DFT results

Formula, Symmetry, Case, measured, Theory, Remark, Result
MgMn7O12, R-3, -, -, PBE+U, -, formation energy per atom -2.0 eV/atom
ordered Hf0.5Zr0.5Si, Pmc21, +0.8% biaxial strain in the (010) plane, -, DFT-PBE, -, mean density of states in a window of roughly ±0.2 eV centred on EF 0.251 states/eV per atom; strain energy 2.049 meV/atom; mean in-plane stress σ∥ (positive = tensile) 2.369 GPa
CdCrO4, I41/amd, -, -, RPBE, -, frequency of the lowest Γ-point optical mode (negative values denote imaginary frequencies) 18.79 cm-1
SnSSe, P-3m1, -0.8% biaxial strain in the (0001) plane, -, PBE+D3(BJ), without LO-TO splitting, top zone-centre optical mode 326 cm-1
anatase hafnia, -, -1% biaxial strain in the (001) plane, unstrained HfO2 (P21/c): highest zone-centre phonon 773 cm⁻¹ (Raman scattering), vdW-DF, without LO-TO splitting, top zone-centre optical mode 661 cm-1
CsKF2, P4/mmm, -, -, DFT-PBE, doubtful, directionally averaged hole effective mass (harmonic mean) 1.787 m_0
Sn3PbS4, Pm-3m, on the lattice of Sn3PbSe4, -, rev-vdW-DF2, doubtful: so small a gap may close between the k-points, theoretical bandgap 0.0 eV
InBTeF4, F-43m, -, -, DFT-r2SCAN, -, mean density of states in a window of roughly ±0.2 eV centred on EF 0.063 states/eV per atom